Simulation summary

With vdW-DF-cx, we obtain for daubréelite (iron chromium sulfide) a net magnetic moment μ of 0.29 Bohr magnetons per atom. Experimentally, it has a saturation moment per atom of 0.214 μB (spinel).
With PBE, we obtain for rubidium iron molybdate (P$\bar{3}$m1) (remark: in its own antiferromagnetic order) a net magnetic moment μ of 0.00 Bohr magnetons per atom.
With AM05, we obtain for LuCo$_{3}$B$_{2}$ (P6/mmm) a net magnetic moment μ of 0.00 Bohr magnetons per atom.
Calculations on gadolinium orthoferrite (Pnma) with revPBE (remark: in its own antiferromagnetic order) yield a net magnetic moment μ of 0.00 Bohr magnetons per atom. As measured, it has a saturation moment per atom of 0.0098 μB (orthoferrite, in a saturating field, weak ferromagnetic moment of canted antiferromagnet).
With PBEsol, we obtain for Cr$_{3}$B$_{4}$ (Immm) a net magnetic moment μ of 0.00 Bohr magnetons per atom.
With vdW-DF3-opt2, we obtain for YFe$_{3}$ (R$\bar{3}$m) a net magnetic moment μ of 1.26 Bohr magnetons per atom. Measurements on it find a saturation moment per atom of 1.25 μB.
With r2SCAN0, we obtain for L12 Fe$_{3}$Pt a net magnetic moment μ of 2.44 Bohr magnetons per atom. In experiments on it, the saturation moment per atom is 2.15 μB.
With r2SCAN-L, we obtain for L12 FePd$_{3}$ a net magnetic moment μ of 1.08 Bohr magnetons per atom. Experiment gives it a saturation moment per atom of 1 μB (Cu3Au type, approximate value).
Calculations on TiAu$_{2}$ (I4/mmm) with PBE+D3 (remark: in its own antiferromagnetic order) yield a net magnetic moment μ of 0.00 Bohr magnetons per atom.
With AM05, we obtain for TiFe (Pm$\bar{3}$m) a net magnetic moment μ of 0.00 Bohr magnetons per atom.
With vdW-DF3-opt2, we obtain for PbTaSe$_{2}$ (P$\bar{6}$m2) a net magnetic moment μ of 0.00 Bohr magnetons per atom.
Calculations on NaCl-type thulium monotelluride (4f electrons not frozen in the core) with r2SCAN+U yield a net magnetic moment μ of 0.50 Bohr magnetons per atom.